Computed values

PET-OMAD-S (machine-learned potential) predicts that a neutral Te vacancy in a sheet of WSeTe (36-atom cell, from the pure elements) has a formation energy E_f of 1.96 eV.

PBE+D3(BJ) predicts that the (10-10) surface of 2H-gallium(III) antimonide (3.7 Å thick film) (remark: doubtful: it includes the strain energy of another functional's geometry) has a surface energy of 0.53 J m-2.

r2SCAN+D3(BJ) gives substitutional P in a sheet of carbon (site fraction 1/32) a net magnetic moment of the simulation cell (spin only) of 1 μ_B and a maximum site-projected spin moment of 0.122 μ_B.

r2SCAN predicts that the (10-11) surface of hexagonal niobium diboride (8.3 Å thick film) has a mean NN distance of 1.953 Å, a distance between the top and bottom atomic planes of the slab of 6.832 Å and a shortest interatomic distance of 1.706 Å.

AM05 gives the (110) surface of argutite (germanium oxide) (6.3 Å thick film) a theoretical E_gap of 1.79 eV. In the lab, bulk GeO2 (rutile, P42/mnm) shows a band gap of 4.68 eV (10 K, optical absorption).

PBE predicts that zeta′-Au5Sn has a unit-cell parameter a of 5.168 Å and a unit-cell parameter c of 14.82 Å. Experimentally, it has a = 5.092, c = 14.333 Å (diffraction).

LDA gives a 2D sheet of Bi3SbSeSTe4 (remark: doubtful) a valence band maximum below the vacuum level of 5.36 eV.

PET-OMAD-S (machine-learned potential) gives the (100) surface of ScTaB2 (Pmn21) (6.3 Å film) a surface energy of 2.96 J m-2.

PBE gives the (010) surface of dilithium cuprate (Immm) (7.4 Å thick film) (remark: doubtful) a magnetic moment per atom of 0.20 μ_B/atom.

PET-OMat-S (machine-learned potential) gives the (100) surface of SnSi2Ge3 (I-4m2) (slab thickness 8.1 Å, H-passivated) a surface energy γ relative to the bulk crystal and gas-phase H2 of 0.181 J m-2.

HSE06 gives ilmenite-type manganese metagermanate (R-3) a theoretical max. energy gap near E_F of 3.408 eV, a theoretical energy gap between occupied and unoccupied states of 3.408 eV and a maximum site-projected spin moment of 4.554 μ_B. Experiment gives MnGeO3 (R-3) an ordered moment of 4.6 μB (for Mn, at 4.2 K, by neutron diffraction, on a powder).

PBE+D3(BJ) predicts that CdZnSSe (R3m) has a formation energy of -0.71 eV/atom.

r2SCAN gives Ga incorporated on the Sn sublattice in scrutinyite-type stannic oxide (site fraction 1/8) a net magnetic moment of the simulation cell (spin only) of 1 μ_B and a maximum site-projected spin moment of 0.428 μ_B.

LDA gives Sn substituting for Cr in MnCr2O4 (I41md) (1 in 8) a unit-cell parameter a of 5.928 Å, a unit-cell parameter c of 8.143 Å, an average nearest-neighbor distance at the 6-coordinate dopant site of 2.084 Å and a per-atom volume change ΔV/V_0 of 3.208 %.

MACE-MPA-0+D3(BJ) (machine-learned potential) predicts that Mg3ZnSiGeO8 (P3m1) has a volume of 10.9 Å3/atom.

PBE predicts that the (11-20) surface of GaAl4P5 (R3m) (3.9 Å film) has a valence band maximum below the vacuum level of 5.95 eV.

r2SCAN+D3(BJ) predicts that a 2D sheet of Al2TeSe (R3m) (4 ML) (remark: doubtful) has a CBM depth below vacuum of 4.20 eV.

r2SCAN gives the (001) surface of Li4NH (I41/a) (12.3 Å film) a valence band maximum below the vacuum level of 2.43 eV.

r2SCAN gives the neutral F interstitial in MgZnO2 (R-3m) (28-atom host supercell) a maximum change in position of a host atom of 1.514 Å.

LDA predicts that the (100) surface of WMoSi4 (Cmmm) (11.2 Å thick film) has a mean NN distance of 2.524 Å, a distance between the top and bottom atomic planes of the slab of 9.028 Å and a shortest interatomic distance of 2.484 Å.

LDA predicts that the (001) surface of orthorhombic perovskite sodium magnesium trifluoride (10.7 Å thick film) (remark: doubtful: it includes the strain energy of another functional's geometry) has a surface energy of 0.94 J m-2.

WC gives a neutral Ge vacancy in ZnGeN2 (R-3m) (28-atom cell) (remark: doubtful: the moment doesn't fit the electron count, so bands are partly filled on this k-mesh) a net magnetic moment of the simulation cell (spin only) of 1.215 μ_B and a maximum site-projected spin moment of 0.077 μ_B.

PBEsol gives the (11-20) surface of HfSiC2 (R3m) (6.6 Å thick film) a mean NN distance of 1.919 Å, a distance between the top and bottom atomic planes of the slab of 5.253 Å and a shortest interatomic distance of 1.819 Å.

PBE gives the (010) surface of CuInSSe (Cc) (4.0 Å thick film) a mean NN distance of 2.364 Å, a distance between the top and bottom atomic planes of the slab of 2.448 Å and a shortest interatomic distance of 2.222 Å.